Computed values

Crystal & Symmetry & System & Theory & Remark & Electron affinity χ [eV] & observed \\
\hline
LiBeAs & P4/nmm & (100) surface, 11.3 Å film & AM05 & - & 2.92 & - \\
cubic aluminum nitride AlN (110) surface & F-43m & film thickness 7.7 Å & r2SCAN & - & 2.90 & AlN (wurtzite, P63mc): electron affinity = 1.9 eV (298 K) \\
wurtzite CdS (10-10) surface & P63mc & film thickness 18.1 Å & vdW-DF2 & - & 4.86 & CdS (P63mc): electron affinity = 4.8 eV (single crystal, photoemission) \\
monoclinic Sb4S3Se3 & Pm & 2D form, 1-layer & LDA & doubtful & 4.58 & - \\
orthorhombic lithium aluminum bromide LiAlBr4 (100) surface & Cmmm & film thickness 16.8 Å & SCAN & - & 5.19 & - \\
GeSiO4 & P-421m & (100) surface, 6.5 Å film & PBE & - & 5.59 & - \\
Al2Se3 & Cc & (010) surface, 6.7 Å film & LDA & - & 4.05 & - \\
orthorhombic Ga5AsSb4 (100) surface & Imm2 & film thickness 6.5 Å & PBE & - & 4.49 & - \\